| Formula | Space group | Case | expt. | Method | Calculated bandgap [eV] |
|---|---|---|---|---|---|
| Ba2MgTe2I2 | I4/mmm | - | - | HSE06 hybrid DFT | 1.7 |
| Sb2O2Se | I4/mmm | - | - | HSE06 hybrid DFT | 0.5 |
| Mg2GeO4 | Imma | +1% uniaxial strain along [001] | Mg2GeO4 (spinel, Fd-3m): optical gap 5.1 eV (film, spectroscopic ellipsometry) | HSE06 hybrid DFT | 4.9 |
| In3GaAs4 | P-4m2 | on the lattice of In3GaSb4 | unstrained In3GaAs4 (alloy, F-43m): band gap 0.57 eV (13 K, photoluminescence) | WC | 0.0 |
| ZnO | R3m | +4.5% [0001] uniaxial strain | unstrained ZnO (hexagonal, P63mc): band gap 3.3 eV | HSE06 hybrid DFT | 2.3 |
| Cs3RbSb2F10 | Amm2 | - | - | DFT-LDA | 4.8 |
| W2GaC | R3m | - | - | LAK | 0.0 |
| gamma-H4NBr | P4/nmm | +0.75% uniaxial strain along [100] | - | HSE06+D3 | 5.6 |
| Ba2OTe | P4/nmm | +3% shear strain between [001] and [100] | unstrained Ba2OTe (P4/nmm): band gap 2.93 eV (single crystal, optical absorption edge) | M11-L | 2.2 |
| InAl3O6 | Cm | - | - | DFT-LDA | 3.3 |
| SrAuCuSi2 | I-4m2 | -1.6% [001] uniaxial strain | - | optB88-vdW | 0.0 |
| Pb2Zn2S3Se | P3m1 | - | - | DFT (PBEsol) | 0.7 |
| Ag2TeI4 | I4/m | +1.6% biaxial strain parallel to (100), zero out-of-plane strain | - | HSE06 hybrid DFT | 2.5 |
| CaPbTe2 | Cmmm | - | - | DFT (PBEsol) | 0.9 |
| BaTa2O6 | P-31m | +1.6% biaxial strain parallel to (0001), zero out-of-plane strain | unstrained BaTa2O6 (orthorhombic): band gap 4.1 eV | HSE06 hybrid DFT | 5.7 |
| CsNaS | P-6m2 | - | - | DD-RSH-CAM | 3.8 |
| TiSi3O8 | C2/m | - | - | DFT (PBEsol) | 1.7 |
| In7P5Sb2 | R3m | - | - | r2SCAN+SOC | 0.0 |
| HgMg3Se3Te | P3m1 | - | - | HSE06 hybrid DFT | 1.3 |
| TiNbVBi | I4/mmm | ε_biax = -1% in the (100) plane | - | DFT (PBEsol) | 0.0 |
| K2AgSbO4 | I-4 | ε_biax = +2% in the (001) plane | - | HSE06 hybrid DFT | 2.5 |
| AgZn2InS4 | I-42m | - | Ag0.5In0.5ZnS2 (alloy): optical gap 1.95 eV (solid solution of ZnS and AgInS2) | HSE12s | 2.3 |
| Rb2PtSe2 | Immm | - | - | DD-RSH-CAM | 2.7 |
| Ta4Zr2C3 | P31m | at the lattice parameters of Ta4Nb2C3 | - | HSE06 hybrid DFT | 0.0 |